crystal; symmetry; system; experiment; functional; remark; result
Ni3Sn-type Mg0.75Cd0.25; -; -; -; DFT (r2SCAN); -; computed band gap E_g 0.0 eV
ordered PtGe0.5Si0.5; P4/mmm; -; -; DFT (r2SCAN); -; volume 16 Å3/atom
L10 NiZn; -; -; -; DFT-PBEsol; -; incompressibility 172 GPa
cristobalite-type boron phosphate; I-4; -; -; DFT (r2SCAN); -; computed band gap E_g 8.3 eV
ordered Ga0.5Al0.5P; R3m; -; -; PBE+D3(BJ); -; volume 21 Å3/atom
KTaO3; Pm-3m; -2.4% biaxial strain in the (001) plane; unstrained KTaO3 (Pm-3m): smallest direct gap 4.15 eV (295 K, spectroscopic ellipsometry); DFT-PBEsol; -; computed smallest direct gap 2.710 eV
Ta3WC2; P3m1; -; -; RPBE; -; ΔH_f -0.5 eV per atom
ZrSiC2; P3m1; -; -; DFT-PBEsol; without LO-TO splitting; highest-frequency Γ mode without LO–TO splitting 765 cm^-1